* Cd2Sn3O8 (C2/m), (100)-oriented surface, 10.6 Å film: SCAN VBM depth below vacuum 6.59 eV
* Al2Se3 (Cc), (010)-oriented surface, 10.0 Å film: PBE0@PBE calculated bandgap 3.46 eV; vs lab value: bulk Al2Se3 (Cc): band gap = 3.1 eV
* LaMnRuSi2 (I-4m2), (100)-oriented surface, 6.1 Å film: PBEsol density of states within about 0.2 eV of the Fermi energy 0.624 states/eV per atom, spin polarisation of the electronic states near the Fermi level -0.88 %, largest single-site spin moment (m_max) 3.090 Bohr magnetons
* TiSi4C5 (R3m): r2SCAN calculated largest energy gap near the Fermi level 1.104 eV, calculated energy gap between occupied and unoccupied states 1.104 eV
* ordered In0.5Al0.5As (R3m): r2SCAN unit cell dimension a 4.163 Å, lattice constant c 20.43 Å
* chalcopyrite CdGeP2: PBEsol unit cell dimension a 5.713 Å, lattice constant c 10.87 Å, density 4.626 g/cm^3, mean nearest-neighbor separation 2.390 Å, average distance from Cd to its 4 nearest neighbors 2.533 Å; vs lab value: a = 5.741, c = 10.775 Å (chalcopyrite, 298 K), density = 4.48 g/cm³ (chalcopyrite)
* ordered Ta0.5Nb0.5Al3 (C2/m): PBE density of states within about 0.4 eV of the Fermi energy 0.165 states/eV per atom
* TiMoAl4 (C2/m), (001)-oriented surface, 18.1 Å film: optB88-vdW (remark: doubtful: it includes the strain energy of another functional's geometry) surface energy γ 1.69 J/m^2
* CaMnSi (P4/nmm), (100)-oriented surface, 3.9 Å film: MACE-MPA-0 (machine-learned potential) surface energy γ 1.09 J/m^2
* Co6Ni2Si3Ge (Pm): r2SCAN density 8.100 g/cm^3, mean nearest-neighbor separation 2.310 Å, unit cell dimension a 4.895 Å, cell length b 3.729 Å, lattice constant c 7.054 Å, cell angle beta (conventional cell) 90.91 degrees
* ordered In0.8Al0.2As (Cm), neutral In vacancy defect (site 1 of 4), 30-atom cell: SCAN (remark: doubtful: the moment doesn't fit the electron count, so bands are partly filled on this k-mesh) total magnetization of the cell 1.667 Bohr magnetons, largest single-site spin moment (m_max) 0.200 Bohr magnetons
* delta-Pd2Al3, Zn substitutional on Al (6-fold site), 1 in 18: PBE substitution energy 0.63 eV
* ilmenite NiTiO3 (R-3), (0001) surface, 13.6 Å film: LDA net spin moment 0.38 Bohr magnetons per atom
* B4N2AsP (P1): revPBE+D3(BJ) density of states within about 0.4 eV of the Fermi energy 0.146 states/eV per atom
* CoMnN2 (R3m), (11-20) surface, 8.9 Å film: PBEsol (remark: doubtful) mean nearest-neighbor separation 1.759 Å, extent of the slab's atomic coordinates along the surface normal 7.638 Å, shortest interatomic distance d_min 1.681 Å
* coesite (SiO2), neutral O vacancy defect (site 3 of 5), 24-atom cell, O-rich: MS2 (remark: doubtful: it includes the strain energy of another functional's geometry) E_form 5.96 eV
* Pb5S3SeTe (R3m): PBEsol formation energy from the elements -0.51 eV atom⁻¹
* SnTiSe4, 2D sheet: rSCAN density of states within about 0.4 eV of the Fermi energy 0.212 states/eV per atom
* Hf4Se3STe4, 2D sheet: rSCAN electron affinity (EA) 4.79 eV
* InGa3Se2S2 (P3m1), Ge substituting for Ga (next to 1 Ga and 3 S), 8.33% Ge: PBE+D3(BJ) unit cell dimension a 3.777 Å, lattice constant c 15.91 Å, mean dopant–neighbour distance over the 4 closest atoms 2.473 Å, relative change in volume per atom 1.192 %
* NaLiSc2F8 (P2/m): PBE atomic volume 12.1 Å^3/atom
* anatase HfO2: PBE atomic volume 14.1 Å^3/atom; vs lab value: HfO2 (P21/c): volume = 11.53 Å³/atom (diffraction)
* SnSTe (P3m1), 2D sheet, 1 layer: PBEsol+D3(BJ)+SOC density of states within about 0.2 eV of the Fermi energy 0.350 states/eV per atom
* Fe2PBr (P4mm), 2D sheet, 1 layer: rev-vdW-DF2 formation energy from the elements 0.00 eV atom⁻¹